Calculated properties

monoclinic CuHg2GaTe3S [Cm, No. 8], +2.4% biaxial strain parallel to (001) | HSE06 hybrid DFT | theoretical direct gap Eg,dir 0.701 eV | energy relative to the unstrained structure 5.155 meV atom⁻¹ | average in-plane normal stress (+ tensile, − compressive) 1.172 GPa
rhombohedral Ca2AuN [R3m, No. 160] | r2SCAN meta-GGA | heat of formation -0.91 eV/atom
trigonal TlCdRhCl6 [P312, No. 149] | DFT-LDA (remark: doubtful: it includes the strain energy of another functional's geometry) | heat of formation -0.99 eV/atom
tetragonal AlP [P42/mnm, No. 136], uniaxial strain ε = +1.5% along [001] | DFT (PBEsol) (remark: without LO-TO splitting) | maximum zone-center phonon frequency (no LO-TO splitting) 454 cm⁻¹
tetragonal Hf2ZrAgN [P4/mmm, No. 123] | PET-OMat-S (machine-learned potential) | mean atomic volume 17.5 A^3/atom
hexagonal LaIrZn [P-6m2, No. 187], uniaxial strain ε = +1.6% along [1-100] | DFT-LDA | density of states within about 0.2 eV of the Fermi energy 0.463 states/eV per atom | ⟨vF⟩ 4.192 10⁵ m/s | energy relative to the unstrained structure 0.129 meV atom⁻¹ | longitudinal stress in uniaxial tension (+) or compression (−) -0.069 GPa
orthorhombic AlBNP [Pmm2, No. 25], uniaxial strain ε = +1.2% along [001] | HISS | theoretical VBM–CBM gap 0.00 eV
orthorhombic Sc2Ni3Rh3B4 [Cmmm, No. 65] | optB88-vdW | density of states within about 0.4 eV of the Fermi energy 0.444 states/eV per atom
CoPt [Pmma] | r²SCAN-L | density of states within about 0.2 eV of the Fermi energy 0.976 states/eV per atom | ⟨vF⟩ 3.168 10⁵ m/s | spin polarization ratio near the Fermi energy -66.44 % | maximum site-projected spin moment 2.015 μB; vs lab value: CoPt (CuAuI type, P4/mmm): ordered moment = 1.6 μB (for Co, ordered)
MoAl [Pmma] | r2SCAN meta-GGA | mean atomic volume 15.2 A^3/atom
VSi [Pnma] | r²SCAN+rVV10 (remark: doubtful: it includes the strain energy of another functional's geometry) | heat of formation -0.43 eV/atom
rhombohedral In6AlN7 [R3m, No. 160] | PET-OMat-S (machine-learned potential) | minimum optical phonon frequency ω_min at the Γ point (imaginary modes negative) 42.82 cm⁻¹ | average lattice thermal conductivity at 300 K 44.06 W/(m·K) | κL perpendicular to c at 300 K 48.09 W/(m·K) | lattice thermal conductivity parallel to c (300 K) 35.99 W/(m·K) | isotopically pure lattice thermal conductivity κ_pure at 300 K, averaged over x, y and z 44.37 W/(m·K)
orthorhombic Mn4GaAl [Cmmm, No. 65], -2.4% biaxial strain parallel to (001) | vdW-DF-C09 | density of states within about 0.2 eV of the Fermi energy 0.966 states/eV per atom
monoclinic GeSn2Si [Cm, No. 8] | SOGGA | mean atomic volume 29.0 A^3/atom
tetragonal HfZrO4 [P-421m, No. 113] | HSE06 hybrid DFT (remark: doubtful: it includes the strain energy of another functional's geometry) | heat of formation -3.58 eV/atom
Al4BP5 [R3m] | r2SCAN meta-GGA | minimum optical phonon frequency ω_min at the Γ point (imaginary modes negative) 78.21 cm⁻¹
CsGaSe2-mC16 [C2/c], on the lattice of CsAlSe2 | DFT (PBEsol) | total (electronic + ionic) dielectric constant 9.1
monoclinic CaMg3H4N4 [P2, No. 3] | DFT (PBEsol) | compression modulus 70 GPa
monoclinic Ti4NO [P2/m, No. 10], using the Ti4CO cell parameters | DFT (PBEsol) (remark: without LO-TO splitting) | maximum zone-center phonon frequency (no LO-TO splitting) 576 cm⁻¹
tetragonal TaNbPd2 [P4/mmm, No. 123] | TPSS | heat of formation -0.30 eV/atom
HgCd4Se5 [I-4] | PET-OMAD-S (machine-learned potential) | mean atomic volume 28.3 A^3/atom
β-BaZrF6, +3% biaxial strain parallel to (001) | DFT-LDA (remark: doubtful: it relaxed to a cell whose proportions differ from the given one's by over 8%) | energy relative to the unstrained structure 13.62 meV atom⁻¹ | average in-plane normal stress (+ tensile, − compressive) 5.172 GPa
monoclinic Ga3AlN2Sb2 [Cm, No. 8] | DFT (PBEsol) (remark: without LO-TO splitting) | maximum zone-center phonon frequency (no LO-TO splitting) 887 cm⁻¹
tetragonal Sr2Cu2NiO2Se2 [I4/mmm, No. 139] | DFT (PBEsol) | density of states within about 0.2 eV of the Fermi energy 0.501 states/eV per atom | spin polarization ratio near the Fermi energy -27.16 % | maximum site-projected spin moment 0.166 μB; vs lab value: ordered moment = 1.31 μB (for Ni, 5 K, powder neutron diffraction)
LaH2I [P-3m1], +5.4% shear strain between [11-20] and [0001] | DFT-LDA | minimum optical phonon frequency ω_min at the Γ point (imaginary modes negative) 30.59 cm⁻¹
CrCuTe4 [P2/m], +1.5% biaxial strain in the (100) plane | r2SCAN meta-GGA | minimum optical phonon frequency ω_min at the Γ point (imaginary modes negative) 50.26 cm⁻¹
cubic ZrTaTi2 [Fm-3m, No. 225] | TM | theoretical VBM–CBM gap 0.00 eV
tetragonal Sr2CuZnO4 [P4/mmm, No. 123], using the Ba2CuZnO4 cell parameters | HSE06 hybrid DFT | density of states within about 0.2 eV of the Fermi energy 0.073 states/eV per atom
orthorhombic MgCd3S2Te2 [Fmm2, No. 42] | HISS+SOC | theoretical direct gap Eg,dir 1.806 eV
tetragonal Cs2SrMnI5Br [I4mm, No. 107] | r2SCAN meta-GGA | heat of formation -1.75 eV/atom
cubic VRhCo4 [F-43m, No. 216] | r2SCAN meta-GGA (remark: doubtful) | density 9.015 g/cm3 | ⟨dNN⟩ 2.462 Å | lattice parameter a 6.596 Å | avg. NN distance at the V site (16 neighbors) 2.765 Å
rhombohedral RbBrF2 [R-3m, No. 166], ε_biax = -2.25% in the (0001) plane, all other strains zero | SevenNet-l3i5 (machine-learned potential) (remark: doubtful: it relaxed to a cell whose proportions differ from the given one's by over 8%) | minimum optical phonon frequency ω_min at the Γ point (imaginary modes negative) 57.80 cm⁻¹